Simulation summary

formula & symmetry & system & experiment & method & remark & cell volume per atom [A^3/atom] \\
\hline
C15 NbCr₂ & Fd3̄m & -0.8% uniaxial strain along [001] & unstrained NbCr2 (Fd-3m): volume = 14.13 Å³/atom (diffraction) & AM05 & - & 13.4 \\
Cd5S2Se2Te & R3m & - & - & HISS & - & 28.2 \\
GaAl3N3P & P3m1 & - & - & r2SCAN+rVV10 & - & 13.3 \\
LiRuAs₂O₆ & R3 & - & - & HISS & not the ground state; doubtful & 13.3 \\